{"formula": "Cd₅Hg₃S₈", "sg": "No. 156", "case": "-1% biaxial strain in the (0001) plane", "xc": "DFT (LDA)", "remark": "doubtful: the gap is so narrow that the bands may be crossed or inverted", "calculated bandgap energy [eV]": 0.13}
{"formula": "NbMn4Al", "sg": "F-43m", "xc": "MACE-MPA-0 (machine-learned potential)", "lowest optical phonon frequency at Γ (imaginary shown as negative) [1/cm]": 94.71}
{"formula": "B2AsN", "sg": "P-4m2", "case": "+1.5% biaxial strain in the (001) plane", "xc": "DFT (LDA)", "strain energy Es [meV/atom]": 5.654, "avg. in-plane stress (+ = tension) [GPa]": 6.595}
{"formula": "YSn₃Sb₄", "sg": "No. 221", "xc": "vdW-DF2", "density of states within about 0.4 eV of the Fermi energy [states/eV per atom]": 0.753, "highest zone-center phonon frequency of the computed cell [1/cm]": 128.5}
{"formula": "Cu₂SiS₃", "sg": "No. 44", "xc": "DFT (PBEsol)", "calculated bandgap energy [eV]": 0.15, "lab value": "Cu2SiS3 (Cc): band gap 2.56 eV (powder)"}
{"formula": "MgInAlSe₄", "sg": "No. 82", "xc": "MVS", "calculated bandgap energy [eV]": 3.08}
{"formula": "Sr₂Ir₂CdSi", "sg": "No. 99", "xc": "optB88-vdW", "density of states within about 0.4 eV of the Fermi energy [states/eV per atom]": 0.309}
{"formula": "Sb2S3", "sg": "Pmn21", "xc": "rVV10", "lowest optical phonon frequency at Γ (imaginary shown as negative) [1/cm]": 25.43}
{"formula": "CaNi₄AsP₂", "sg": "No. 123", "xc": "DFT (r2SCAN)", "a [Å]": 3.895, "length of lattice vector c [Å]": 7.268, "density [g/cm3]": 6.199, "average nearest-neighbor distance ⟨dNN⟩ [Å]": 2.353}
{"formula": "HfSSe", "sg": "No. 156", "xc": "PBE0-1/3", "calculated lowest direct bandgap [eV]": 3.030}
{"formula": "SrPdO₃", "sg": "No. 186", "xc": "DFT (r2SCAN)", "calculated bandgap energy [eV]": 1.88}
{"formula": "Ca2LaBiO6", "sg": "C2/m", "xc": "r²SCAN+D3(BJ)-ATM", "cell volume per atom [Å³ per atom]": 15.1}
{"formula": "Cs₂AgCl₇", "sg": "No. 139", "case": "+0.8% uniaxial strain along [001]", "xc": "DFT (r2SCAN)", "lowest optical phonon frequency at Γ (imaginary shown as negative) [1/cm]": 36.42}
{"formula": "Ag₃AsS₄", "sg": "No. 31", "xc": "r²SCANh+SOC", "calculated bandgap energy [eV]": 1.55}
{"formula": "Ga₃Al₂Bi₃Sb₂", "sg": "No. 5", "case": "+2.4% biaxial strain in the (001) plane", "xc": "BEEF-vdW", "cell volume per atom [Å³ per atom]": 33.8}
{"formula": "InSb2O4Br", "sg": "P4/mmm", "xc": "DFT (r2SCAN)", "heat of formation [eV/atom]": -1.51}
{"formula": "Na₂SrGeI₆", "sg": "No. 146", "case": "on the lattice of Na2SrSnI6", "xc": "PBEsol+D3", "calculated bandgap energy [eV]": 2.95}
{"formula": "Rb₄MgP₂", "sg": "No. 166", "xc": "DFT (PBEsol)", "Debye temperature from elastic wave velocities [K]": 158.7}
{"formula": "RbK2Cl3", "sg": "P-3m1", "xc": "r²SCANh", "calculated lowest direct bandgap [eV]": 6.316}
{"formula": "Pd₆FeCoAg₄", "sg": "No. 139", "xc": "DFT (PBEsol)", "remark": "not the ground state", "heat of formation [eV/atom]": -0.03}
{"formula": "GdYIr3Ga", "sg": "R3m", "xc": "hybrid DFT (HSE06)", "cell volume per atom [Å³ per atom]": 17.9}
{"formula": "ZrHf₂CuN", "sg": "No. 123", "xc": "DFT (r2SCAN)", "remark": "without LO-TO splitting", "ω_max(Γ) [1/cm]": 614}
{"formula": "GaSbO₄", "sg": "No. 12", "xc": "DFT (PBEsol)", "heat of formation [eV/atom]": -1.54}
{"formula": "TiZrZn₂", "sg": "No. 123", "xc": "DFT (PBEsol)", "heat of formation [eV/atom]": -0.26}